Computed values

Compound & Symmetry & Functional & Calculated energy band gap [eV] & experiment \\
\hline
Be$_2$Ga$_2$O$_5$ & C222$_1$ & r2SCAN & 4.28 & - \\
cesium lead trifluoride (CsPbF$_3$) & R3c & DD-r2SCANH with spin-orbit coupling & 5.51 & - \\
sodium hafnate (Na$_2$HfO$_3$) & C2/m & HSE06 & 6.48 & - \\
CaNaSb & Pnma & GW (G0W0 from r2SCAN) & 2.24 & - \\
Cu$_3$N$_2$Na$_3$ & R32 & r2SCAN & 1.19 & - \\
monoclinic lithium metaborate & - & HSE06 & 7.46 & optical gap 7.56 eV (vacuum-UV transmission cutoff) \\
BiKLi$_6$O$_6$ & R$\bar{3}$m & HSE06 & 3.43 & - \\
ClF$_5$H$_4$ & Cm & r2SCAN+D4 & 3.87 & - \\
HInS$_2$ & P2$_1$/m & r2SCAN & 2.32 & - \\
natrotantite (Na$_2$O$_{11}$Ta$_4$) & - & HSE06 & 5.05 & band gap 4.1 eV (powder, UV-vis diffuse reflectance) \\
Cl$_6$GeRb$_2$ & Fm$\bar{3}$m & r2SCAN+rVV10 & 2.33 & - \\
FO$_3$SnTa & Cc & HSE06 & 3.16 & - \\
Cl$_2$I$_2$Ta & Immm & HSE06 & 2.00 & - \\
LaAg2GaS4 & I222 & HSE06 & 1.18 & - \\
F$_6$LaLi$_2$Rb & P4/mmm & HSE06 & 7.94 & - \\
tin(II) bromide iodide (SnIBr) & Pnma & HSE06 & 3.04 & - \\
Ag$_3$RhYb$_2$ & R$\bar{3}$m & r2SCAN & 0.00 & - \\
AgBaTeF & P4/nmm & HSE06 & 2.44 & - \\
indium(II) telluride (InTe) & C2/m & HSE06 & 1.37 & InTe (tetragonal TlSe-type, I4/mcm): band gap 0.4 eV (77 K, scanning tunnelling spectroscopy) \\
PbGe2Se3 & Ama2 & HSE06 & 0.86 & - \\
NaS$_2$Sc & Fd$\bar{3}$m & HSE06 & 2.58 & - \\
AgKPo & P4/nmm & r2SCAN+rVV10 & 0.51 & - \\
CN$_2$O$_2$Sr$_3$ & P$\bar{3}$m1 & r2SCAN & 3.79 & - \\
Mg2PdIn & F-43m & LDA & 0.00 & - \\